First-principles data

PbHfF7 in P1
functional: r2SCAN
calculated bandgap: 1.75 eV

CsRb3Cl4 in Im-3m
functional: PBE0
calculated bandgap: 6.90 eV

Cs3Au3SbAs in R-3m
functional: HSE06
calculated bandgap: 1.77 eV

BaCd₂Sb₂ in I4/mmm, no. 139
functional: HSE06
calculated bandgap: 0.00 eV

NaCa4As3 in P1
functional: HSE06
calculated bandgap: 1.33 eV

KScSi2O5(OH)2 in P21
functional: DD-r2SCANH
calculated bandgap: 8.99 eV

KAsTeO₆ in P312, no. 149
functional: r2SCANh
calculated bandgap: 4.83 eV

Na₃La₃SnGe₂ in Pmc2₁, no. 26
functional: r2SCAN
calculated bandgap: 0.00 eV

Li₂SO₄ in Cmcm, no. 63
functional: PBE
calculated bandgap: 6.00 eV

HgZnTe2 in I-42d
functional: HSE06
calculated bandgap: 1.05 eV

Cs₂PdI₄ in P4/mmm, no. 123
functional: an optimally tuned hybrid with spin-orbit coupling
calculated bandgap: 3.08 eV

VOF in Cmmm, no. 65
functional: HSE06
calculated bandgap: 1.26 eV

Cr₂F₅ in P1̄, no. 2
functional: r2SCAN
calculated bandgap: 1.96 eV

KSnP in P6₃mc, no. 186
functional: HSEsol
calculated bandgap: 1.44 eV

Y₃CI₃ in C2/m, no. 12
functional: r2SCAN
calculated bandgap: 0.00 eV

CaSiN₂ in P2₁2₁2₁, no. 19
functional: an optimally tuned hybrid
calculated bandgap: 5.94 eV
observed: CaSiN2 (Pbca): optical gap = 4.5 eV (at an unstated temperature, by diffuse reflectance)